Simulation summary

La4Mg3O9 (Cc) by r²SCAN -> total magnetic moment per atom 0.0 μ_B/atom
Sc2Mn3Ir (C2/m) by r²SCAN (remark: the magnetic order is undecided) -> total magnetic moment per atom 0.4 μ_B/atom
Nb3Al2C (P4132), interstitial Be by r²SCAN -> binding energy (BE) of one additional Be atom -2.27 eV, lattice volume expansion due to a single beryllium interstitial 9.3 Å^3, change in total magnetic moment of the cell on adding one Be atom 0.00 Bohr magnetons
tetragonal molybdenum dioxide by r²SCAN+U -> V/N 12 Å3/atom [measured: volume = 11.02 Å³/atom (diffraction)]
K6CdO4 (P6_3mc) by r²SCAN+rVV10 -> shear modulus 18 GPa, modulus of elasticity in tension 47 GPa
K2Pd3S4 (Fddd) by r²SCAN+rVV10 -> E_f -0.8 eV per atom
PdO2 (P-3m1) by r²SCAN -> E_f -0.4 eV per atom
CdGa4As4S (R3m) by r²SCAN -> V/N 23 Å3/atom